Bulk modulus: calculated and measured

cotunnite (PbCl2) (Pnma)
- expt.: 28.94 GPa (orthorhombic, 298 K, adiabatic, Hill average of single-crystal constants, Brillouin scattering elastic constants)
- expt.: 34 GPa (powder, high-pressure XRD equation of state)
- calculated, r2SCAN+rVV10: 33 GPa
- calculated, r2SCAN: 27 GPa
- calculated, PBEsol: 27.73 GPa
- calculated, PET-OMAD-S (machine-learned potential): 25.26 GPa

PbTe (Fm-3m)
- expt.: 39.76 GPa (NaCl-type, 298 K, adiabatic)
- expt.: 40.85 GPa (rock salt, single crystal, from stiffness constants)
- expt.: 38.9 GPa (6-coordinated)
- calculated, LDA: 48.83 GPa
- calculated, PBEsol: 45.93 GPa
- calculated, r2SCAN+rVV10: 44.78 GPa
- calculated, PET-MAD-S 1.6 (machine-learned potential): 38.37 GPa

CsMnF4 (P4/n)
- expt.: 25 GPa (powder, 295 K, energy-dispersive X-ray diffraction under pressure)
- calculated, r2SCAN+U: 41 GPa
- calculated, r2SCAN+rVV10: 46 GPa

SrAl2Si2 (P-3m1)
- expt.: 64 GPa (alpha, trigonal CaAl2Si2-type, powder, 300 K, high-pressure synchrotron XRPD)
- calculated, r2SCAN: 64 GPa
- calculated, PET-OMAD-S (machine-learned potential): 57.55 GPa
- calculated, PBEsol: 62.4 GPa

scheelite-type EuWO4
- expt.: 65 GPa (powder, equation of state fitted to measured pressure-volume data)
- calculated, r2SCAN: 76 GPa

CoSb3 skutterudite
- expt.: 82 GPa (skutterudite, 298 K, 95% dense)
- expt.: 95 GPa (skutterudite (CoAs3 type), powder, high-pressure XRD)
- expt.: 90 GPa (skutterudite)
- expt.: 84 GPa (skutterudite)
- calculated, LDA: 103 GPa
- calculated, r2SCAN: 92 GPa
- calculated, HSE06: 94 GPa
- calculated, AM05: 96.4 GPa
- calculated, PBE0: 94.7 GPa

La2Pd2In (P4/mbm)
- expt.: 48 GPa (linear compressibilities under hydrostatic pressure)
- calculated, PBEsol: 80.26 GPa
- calculated, CHGNet 0.3.0 (machine-learned potential): 67.46 GPa
- calculated, r2SCAN+rVV10: 79 GPa
- calculated, r2SCAN: 75 GPa

rhombohedral Bi2Te3 (R-3m)
- expt.: 32.5 GPa (alpha, rhombohedral tetradymite)
- expt.: 37.4 GPa (at room temperature)
- expt.: 28.1 GPa (powder, equation-of-state fit below 3.2 GPa)
- calculated, PBE0: 17.3 GPa
- calculated, r2SCAN: 19.8 GPa
- calculated, PBE: 14.1 GPa
- calculated, PBEsol: 33.9 GPa
- calculated, LDA: 40.7 GPa

cuprite Cu2O
- expt.: 111.96 GPa (Cu2O type, adiabatic, Hill average from single-crystal elastic constants, ultrasonic pulse)
- expt.: 110 GPa (cuprite, 300 K, adiabatic)
- expt.: 112 GPa (cuprite, simple cubic, quoted earlier experiment)
- calculated, HSE06: 113 GPa
- calculated, r2SCAN: 127 GPa
- calculated, r2SCAN+U: 120 GPa
- calculated, PBEsol: 130.2 GPa
- calculated, LDA: 146.5 GPa

γ-B
- expt.: 227 GPa (γ (orthorhombic))
- expt.: 237 GPa (gamma-orthorhombic (B28), powder, in situ X-ray diffraction in diamond anvil cell)
- calculated, r2SCAN: 227 GPa
- calculated, r2SCAN+rVV10: 229 GPa

B2 RbCl
- expt.: 18.2 GPa (CsCl structure, high-pressure phase, equation-of-state fit extrapolated to zero pressure, high-pressure X-ray diffraction)
- expt.: 17.9 GPa (8-coordinate, high-pressure phase)
- calculated, r2SCAN: 21 GPa
- calculated, PBE: 16.59 GPa
- calculated, LDA: 26.91 GPa
- calculated, r2SCAN+rVV10: 23 GPa
- calculated, PBEsol: 20.41 GPa

cubic Yb2O3
- expt.: 144.37 GPa (Mn2O3 type, polycrystal, 298 K, adiabatic, resonance)
- expt.: 143.5 GPa (Mn2O3 type, polycrystal, 298 K, isothermal, resonance)
- calculated, r2SCAN: 156 GPa